Simulation summary

CeCu₆Si₂ [#123] | DFT-r2SCAN | volumetric mass density 7.49 g/cm³ | energy above the convex hull of competing phases 49 meV per atom | E<sub>coh</sub> 4.37 eV atom⁻¹ | N(E<sub>F</sub>) 0.51 per eV per atom
Ga<sub>24</sub>Ge<sub>5</sub>HfO<sub>48</sub> [P2/m, #10] | r²SCANh | cell volume per atom 11 A^3/atom
Pb3GeSe4 [Pm-3m] | QSGW | E<sub>g</sub>^dir (QSGW) 0.28 eV
tetragonal spinel GeO<sub>4</sub>Zn<sub>2</sub> | DFT-HSE06 | calculated E<sub>g</sub>^dir 3.72 eV | calculated E<sub>g</sub>^SOC 3.70 eV [observed: GeO4Zn2 (R-3): band gap = 4.68 eV; GeO4Zn2 (willemite, R-3): band gap = 4.6 eV]
Al<sub>5</sub>O<sub>12</sub>Sc<sub>3</sub> (100) [Ia-3d, #230] | DFT-r2SCAN (remark: may be polar) | specific surface energy 2.6 J m-2
Mg17AuAl11 [Cm] | DFT-r2SCAN | incompressibility 57 GPa
Cs<sub>3</sub>SnTe<sub>3</sub> (010) [C2/c, #15] | r²SCAN+rVV10 | specific surface energy 0.3 J m-2
Ga4TiO8 [C2/m] | DFT-r2SCAN | ε<sub>elec</sub> from r2SCAN 4.10
NbO<sub>8</sub>Te<sub>2</sub>Y [Cmce, #64] | DFT-r2SCAN | net magnetization 0.0 Bohr magnetons per atom
Ba2Mn2As2O [C2/m] | DFT-r2SCAN | incompressibility 54 GPa
FeB-type SiTi | DFT (LDA) | rigidity modulus 110 GPa | Young's modulus 270 GPa [observed: Young's modulus = 264 GPa (polycrystal, nanoindentation at 50 mN)]
HgAlI4 [P-1] | r²SCAN+rVV10 | ΔH<sub>f</sub> -0.6 eV atom⁻¹